Computed values

compound  space group  system  measured  theory  calculated band gap [eV]
orthorhombic AuZn$_{5}$  Cmmm, orthorhombic  -  -  HSEsol  0.00
Al4CO4  Cmc21  -  -  evGW0@PBEsol  6.00
alpha-GeTe  R3m, rhombohedral  +4.5% shear deformation between [1$\bar{1}$00] and [11$\bar{2}$0]  unstrained GeTe (R3m): optical gap = 0.8 eV (crystalline, approximate absorption edge, probably Burstein-shifted above the true gap)  r²SCAN  0.17
triclinic C$_{7}$H$_{7}$NO$_{3}$Te  P$\bar{1}$, triclinic  -  -  HSE06+D3  2.63
GaAl4N2P3  I-4m2  +1% uniaxial strain along [001]  -  WC  0.00
monoclinic ZrTi$_{3}$Co$_{2}$Ni$_{2}$Ge$_{4}$  Pm, monoclinic  at 4.5 GPa  -  r²SCAN  0.00
trigonal In$_{4}$Ga$_{2}$P$_{3}$As$_{3}$  P3m1, trigonal  -  -  SCAN  0.29
CuAlOSe  P4/nmm  at 2 GPa  -  HSE03  0.00
trigonal Ta$_{5}$Nb  P$\bar{3}$m1, trigonal  uniaxial strain ε = -0.75% along [0001]  -  GGA-PBEsol  0.00
monoclinic Cu$_{2}$CdGeS$_{4}$  C2, monoclinic  -  Cu2CdGeS4 (orthorhombic wurtzite-like, Pmn21): band gap = 2.05 eV (quoted from earlier experiment)  SCAN0  2.67
rhombohedral Nb$_{3}$Mo$_{3}$PbGe  R3, rhombohedral  uniaxial strain ε = +1% along [0001]  -  DFT-LDA  0.00
monoclinic PdNiGe$_{2}$  P2$_{1}$/m, monoclinic  uniaxial [001] strain of -3.6%, laterally clamped  -  rev-vdW-DF2  0.00
orthorhombic Hf$_{3}$Co$_{6}$B$_{3}$Si$_{2}$Ge  Fmm2, orthorhombic  (001) plane strained biaxially by -2.25%, remaining dimensions unchanged  -  HSE  0.00
cubic Cs$_{3}$AsF$_{6}$  Fm$\bar{3}$m, cubic  -  -  PBE0  6.18
monoclinic CuV$_{2}$Se$_{4}$  C2/m, monoclinic  -  -  DFT-LDA  0.00
tetragonal CaCo$_{2}$As$_{2}$  I4/mmm, tetragonal  -  -  HSE  0.00
rhombohedral AgBiSe$_{2}$  R$\bar{3}$m, rhombohedral  at 6 GPa  AgBiSe2 (P-3m1) at ambient pressure: band gap = 0.6 eV (at an unstated temperature)  HSE  0.67
alpha-cristobalite GeO$_{2}$  -  uniaxial strain ε = +1% along [100]  unstrained GeO2 (rutile, P42/mnm): band gap = 4.6 eV (single crystal, spectroscopic ellipsometry)  HSE  5.54
tetragonal ScRh$_{5}$Sb  P4/mmm, tetragonal  -  -  MS-PBEl  0.00
Cd5Be3S7Te  Cm  -  -  r²SCAN  1.84
orthorhombic Sc$_{2}$VAsO$_{8}$  Amm2, orthorhombic  (001) plane strained biaxially by +2.25%, remaining dimensions unchanged  -  evGW0@r2SCAN  6.29
AlV3C2N2  P-6m2  -  -  HSE  0.00
trigonal TiW$_{2}$S$_{2}$Se$_{4}$  P3m1, trigonal  -  -  MS2  0.00
C7H4BrNS  P21  -  -  HSE06+D3  3.44
cubic Cs$_{2}$AuIrCl$_{6}$  Fm$\bar{3}$m, cubic  -  -  HSE  1.44
TlRbLa2O4  P-6m2, No. 187  on the lattice of CsRbLa2O4  -  evGW@r2SCAN  3.56
InSeS  C2/m  -  -  rVV10  0.42
tetragonal Cu$_{2}$Bi$_{2}$O$_{2}$SSe  P4mm, tetragonal  -  BiCuOS0.5Se0.5 (alloy, P4/nmm): band gap = 0.89 eV (infrared diffuse reflectance)  SCAN0  2.08
monoclinic Ba$_{2}$Bi$_{2}$O$_{5}$  P2$_{1}$/c, monoclinic  at 3 GPa  -  HSE  2.77
ScTa6Nb2  P-3m1  -  -  SCAN  0.00
triclinic C$_{26}$H$_{34}$N$_{4}$  P$\bar{1}$, triclinic  -  -  PBE0  3.15
orthorhombic La$_{2}$Co$_{4}$SiGeN$_{2}$  Amm2, orthorhombic  NSP calculation  -  HSE  0.00